Calculated properties

1. Hf3Co6B3Si2Ge (space group Fmm2): HSE06 hybrid DFT density of states within about 0.4 eV of the Fermi energy 0.266 states/eV per atom, excess enthalpy over a mechanical mixture of I4mm HfCo2BSi and I4mm HfCo2BGe 3.054 meV/atom
2. Cu2CdSiS4 (space group I-42m): PET-MAD-S 1.6 (machine-learned potential) lowest zone-center optical phonon frequency (negative if imaginary) 54.56 1/cm
3. Ti3Pd2 (space group P4/mmm), (101) slab, film thickness 8.4 Å: r2SCAN meta-GGA (remark: doubtful) work function Φ 4.01 eV
4. LiPoO2Br (space group P21/m), (010) slab, film thickness 4.1 Å: HSEsol ionisation energy 7.49 eV
5. Ca2HfO4 (space group Pbam): vdW-DF-C09 calculated minimum direct band gap 3.758 eV
6. alpha-V2O5, P_V, substitution level 1/8: r2SCAN meta-GGA calculated max. energy gap near EF 1.768 eV, calculated gap between the highest occupied and lowest unoccupied levels 1.768 eV [measured: undoped V2O5 (orthorhombic layered (Pmmn)): optical gap 2.38 eV (optical reflectance)]
7. Ta2Al3 (space group Fdd2), (100) surface, 9.1 Å film: DFT (PBEsol) density of states within about 0.2 eV of the Fermi energy 0.409 states/eV per atom
8. KNa2PO3S (space group Cm), Sb_S, substitution level 1/4: r²SCAN+D3(BJ)-ATM total magnetic moment per cell 1 μB, highest spin magnetic moment among all atomic sites 0.292 μB
9. BaSrInGaO5 (space group Cm): r2SCAN meta-GGA (remark: doubtful: it includes the strain energy of another functional's geometry) excess enthalpy over a mechanical mixture of Ima2 Ba2InGaO5 and Ima2 Sr2InGaO5 11.91 meV/atom
10. Hf2Zr2Al2C5 (space group Cm), Fe substituting for Al (4-fold site), 1 in 6: HSE03 density of states within about 0.4 eV of the Fermi energy 0.248 states/eV per atom
11. HgZnCd2S4 (space group Amm2): DFT (PBEsol) mean Cd–neighbor distance (4 nearest neighbors) 2.521 angstrom
12. Hf6HgBiPb (space group P-6): DFT-LDA (remark: doubtful: it includes the strain energy of another functional's geometry) ΔHf -0.13 eV per atom
13. IrNi5 (space group P-62m), (10-10) surface, 3.8 Å film: HSE06 hybrid DFT density of states within about 0.2 eV of the Fermi energy 0.300 states/eV per atom, near-EF spin polarization -8.24 %, highest spin magnetic moment among all atomic sites 1.139 μB
14. AgAl7 (space group R-3m), neutral Al vacancy (site 2 of 4), 32-atom cell, Ag-rich: DFT-LDA (remark: doubtful: it includes the strain energy of another functional's geometry) E_f 0.84 eV
15. WRh5 (space group P-62m): DFT (PBEsol) density of states within about 0.2 eV of the Fermi energy 1.043 states/eV per atom, polycrystalline shear modulus in the Voigt-Reuss-Hill approximation 141.3 GPa, Young's modulus E in the Hill approximation 368.1 GPa, stiffness matrix element C11 515.2 GPa, stiffness matrix element C12 211.4 GPa, stiffness matrix element C13 193.6 GPa
16. Ga3AlAsSb3 (space group Pmm2), Si substituting for Ga (next to 4 Sb), 1 in 12: DFT (PBEsol) energy of substitution 1.22 eV